Computed values

optB88-vdW predicts that LiSb4Y2 (P-4m2) (on the lattice of Y2ZnSb4) has an electronic density of states near the Fermi level (within about 0.2 eV) of 0.408 states/eV per atom. MACE-MPA-0 (machine-learned potential) gives ZnTlAs3O6 (R3) a lowest Γ-point phonon frequency excluding acoustic modes (imaginary reported as negative) of 32.02 cm^-1. GGA-PBEsol gives C2Ge3Sn (P3m1) (at 5 GPa) an average volume per atom of 16.1 Å^3/atom. r²SCAN gives BCNa (P63/mmc) (+3% biaxial strain in the (0001) plane) an out-of-plane strain ε⊥ for the (0001) orientation of -0.176 %. r²SCAN gives GaAlBP3 (Imm2) (remark: without LO-TO splitting) a highest optical phonon frequency at Γ of 652 cm^-1. r²SCAN predicts that MgSnSe2 (R-3m) has an average volume per atom of 24.1 Å^3/atom. r2SCAN+D3(BJ) predicts that α-O (at 4.5 GPa) (remark: without LO-TO splitting) has a highest optical phonon frequency at Γ of 1628 cm^-1. HSE06+BSE predicts that HfZrGe2O8 (I-4m2) (+0.8% biaxial strain in the (100) plane) has a RI at 589 nm (incl. excitons) of 2.083. B1WC predicts that 4H-CSi (P63mc) has a computed Eg of 3.22 eV. When CSi (P63mc) is measured, the band gap is 3.26 eV (4H polytype). PET-OMat-S (machine-learned potential) gives AgAuIr2Sn8 (I4/mmm) a compression modulus of 73 GPa. GGA-PBEsol predicts that MgSc4Zr (P4/mmm) has an electronic density of states near the Fermi level (within about 0.2 eV) of 1.476 states/eV per atom, a Voigt–Reuss–Hill shear modulus of 30.75 GPa, a VRH Young's modulus of 78.61 GPa, a second-order elastic constant C11 of 108.6 GPa, a second-order elastic constant C12 of 18.33 GPa and a second-order elastic constant C13 of 50.02 GPa. PET-MAD-S 1.6+D3(BJ) (machine-learned potential) predicts that CdMg3Se6Zn2 (P3m1) has a Voigt–Reuss–Hill shear modulus of 18.83 GPa, a VRH Young's modulus of 50.45 GPa, a second-order elastic constant C11 of 78.85 GPa, a second-order elastic constant C12 of 40.11 GPa, a second-order elastic constant C13 of 35.76 GPa and a second-order elastic constant C33 of 92.54 GPa. r2SCAN+D3(BJ)-ATM gives Ruddlesden–Popper O7Sr3Ti2 (+1.6% biaxial strain in the (001) plane, other dimensions held) a lowest Γ-point phonon frequency excluding acoustic modes (imaginary reported as negative) of -88.68 cm^-1, a direction-averaged optical dielectric constant of 4.894, a zero-frequency electronic refractive index (directional average) of 2.212 and an optical birefringence (extraordinary minus ordinary) of -0.037. In the lab, unstrained O7Sr3Ti2 (I4/mmm) shows an electronic permittivity of 4.7 (powder, infrared reflectivity fit). CHGNet 0.3.0 (machine-learned potential) predicts that Cu2O2Sr (I41/amd) (+1.6% uniaxial strain along [110], other dimensions held) has a total energy per atom referenced to zero strain of 1.019 meV atom⁻¹ and a uniaxial normal stress (compression negative) of 1.401 GPa. r²SCAN gives CoRe2Zn (P4mm) (remark: without LO-TO splitting) a highest optical phonon frequency at Γ of 231 cm^-1. GGA-PBEsol gives Co2ScZr (Cmmm) an electronic density of states near the Fermi level (within about 0.4 eV) of 0.761 states/eV per atom, a spin polarization near the Fermi level of 5.79 %, a highest Γ-point phonon frequency of the simulation cell of 283.5 cm^-1 and a largest local magnetic moment (spin contribution) of 0.644 μB. LDA gives L12 Rh3V (+1.2% uniaxial strain along [001]) an average volume per atom of 13.1 Å^3/atom. When unstrained Rh3V (Pm-3m) is measured, the volume is 13.55 Å³/atom (diffraction). vdW-DF3-opt1 predicts that MgPt2Sn (I4/mmm) has an average volume per atom of 16.8 Å^3/atom. MS1 predicts that AgAl4Cu2 (I4/mmm) (on the lattice of RhCu2Al4) has an electronic density of states near the Fermi level (within about 0.2 eV) of 0.271 states/eV per atom. r²SCAN gives R-Nb2O5 (-3% uniaxial strain along [001], other dimensions held) a static relative permittivity of 55.1. Experimentally, unstrained Nb2O5 (amorphous) has a static permittivity of 41.4 (ac value). GGA-PBEsol gives BrCl5Li2Sn2 (P1) a static relative permittivity of 18.7. PET-OMAD-S (machine-learned potential) gives AgAsLu2Se2 (I-4m2) (on the lattice of AgIn2AsSe2) a lowest Γ-point phonon frequency excluding acoustic modes (imaginary reported as negative) of -45.90 cm^-1. r²SCAN predicts that BeCN2 (I-4m2) (+4.5% biaxial strain in the (001) plane) has an out-of-plane strain ε⊥ for the (001) orientation of -1.641 %. PET-OMAD-S (machine-learned potential) predicts that Al2Se2Te (Immm) (remark: without LO-TO splitting) has a highest optical phonon frequency at Γ of 318 cm^-1. GGA-PBEsol predicts that Co6GeSi2Zn3 (Cmmm) (-2% biaxial strain in the (001) plane) has an average volume per atom of 10.9 Å^3/atom. r2SCAN+rVV10 predicts that 2H-Se2V (P63/mmc) (remark: without LO-TO splitting) has a highest optical phonon frequency at Γ of 357 cm^-1. GGA-PBEsol predicts that AlCsSi (P63/mmc) has a Voigt–Reuss–Hill shear modulus of 21.93 GPa, a VRH Young's modulus of 53.67 GPa, a second-order elastic constant C11 of 92.20 GPa, a second-order elastic constant C12 of 29.90 GPa, a second-order elastic constant C13 of 4.44 GPa and a second-order elastic constant C33 of 50.90 GPa. r²SCAN predicts that In3O6Sc (P-6m2) has an effective mass of electrons of 0.25 mₑ. r²SCAN predicts that LaPtP (P63/mmc) (on the lattice of LaPtAs) has a mean NN distance of 2.764 Å and a ⟨d⟩ from the P site to its 3 NNs of 2.522 Å. revTPSS gives Cr3Si-type AuV3 (on the lattice of V3Ga) a magnetic moment per atom of 0.26 Bohr magnetons per atom. r²SCAN predicts that AlCMoTa (P63mc) has a resistivity ρ at 300 K of 20.2 μΩ-cm. PET-OMAD-S (machine-learned potential) gives MgRhCu2 (I-4m2) a compression modulus of 136 GPa.